formula	space group	system	method	remark	result	lab value
SnS₂	R3̄m, #166	-	PET-OMAD-S+D3(BJ) (machine-learned potential)	-	direction-averaged lattice contribution to the thermal conductivity at 300 K 8.828 W/(m K); lattice thermal conductivity κ⊥ (normal to c) at 300 K 12.42 W/(m K); c-axis lattice thermal conductivity at 300 K 1.643 W/(m K); directionally averaged lattice thermal conductivity at 300 K without isotope scattering 9.087 W/(m K)	SnS2 (P-3m1): thermal conductivity 3.45 W/(m K) (nanostructure, 16 nm, in the basal plane, 295 K, microfabricated thermoelectric measurement platform)
BN	P6̄m2, #187	4.5 GPa	rev-vdW-DF2	doubtful: two programs disagree under rev-vdW-DF2	direction-averaged lattice contribution to the thermal conductivity at 300 K 308.8 W/(m K); lattice thermal conductivity κ⊥ (normal to c) at 300 K 454.0 W/(m K); directionally averaged lattice thermal conductivity at 300 K without isotope scattering 364.8 W/(m K)	BN (P63/mmc) at ambient pressure: thermal conductivity 390 W/(m K) (polycrystal, in the basal plane, 295 K, steady state); BN (cubic, F-43m) at ambient pressure: thermal conductivity 749 W/(m K) (300 K)
cubic antiperovskite Sr₃NSb	-	-	r2SCAN meta-GGA	-	direction-averaged lattice contribution to the thermal conductivity at 300 K 2.793 W/(m K); directionally averaged lattice thermal conductivity at 300 K without isotope scattering 2.801 W/(m K)	-
Mg₂SeTe	I4̄2d, #122	3 GPa	PET-MAD-S 1.6 (machine-learned potential)	-	direction-averaged lattice contribution to the thermal conductivity at 300 K 8.745 W/(m K); lattice thermal conductivity κ⊥ (normal to c) at 300 K 8.877 W/(m K); c-axis lattice thermal conductivity at 300 K 8.480 W/(m K); directionally averaged lattice thermal conductivity at 300 K without isotope scattering 9.122 W/(m K)	-
CuAu-ordered CuInSe₂	-	-	r2SCAN meta-GGA	-	direction-averaged lattice contribution to the thermal conductivity at 300 K 7.893 W/(m K); lattice thermal conductivity κ⊥ (normal to c) at 300 K 8.279 W/(m K); c-axis lattice thermal conductivity at 300 K 7.121 W/(m K); directionally averaged lattice thermal conductivity at 300 K without isotope scattering 7.950 W/(m K)	CuInSe2 (I-42d): thermal conductivity 3.7 W/(m K) (298 K); CuInSe2 (chalcopyrite, I-42d): thermal conductivity 0.086 W/(cm K)
NaBeAs	P4/nmm, #129	-	DFT (PBEsol)	doubtful: two programs disagree under PBEsol	direction-averaged lattice contribution to the thermal conductivity at 300 K 8.422 W/(m K); lattice thermal conductivity κ⊥ (normal to c) at 300 K 10.79 W/(m K); c-axis lattice thermal conductivity at 300 K 3.678 W/(m K); directionally averaged lattice thermal conductivity at 300 K without isotope scattering 8.422 W/(m K)	-
LiVOsSn	F4̄3m, #216	-	r2SCAN meta-GGA	-	direction-averaged lattice contribution to the thermal conductivity at 300 K 11.05 W/(m K); directionally averaged lattice thermal conductivity at 300 K without isotope scattering 11.30 W/(m K)	-
InBN₂	P4̄m2, #115	-	r2SCAN meta-GGA	-	direction-averaged lattice contribution to the thermal conductivity at 300 K 26.94 W/(m K); lattice thermal conductivity κ⊥ (normal to c) at 300 K 29.19 W/(m K); c-axis lattice thermal conductivity at 300 K 22.46 W/(m K); directionally averaged lattice thermal conductivity at 300 K without isotope scattering 27.10 W/(m K)	-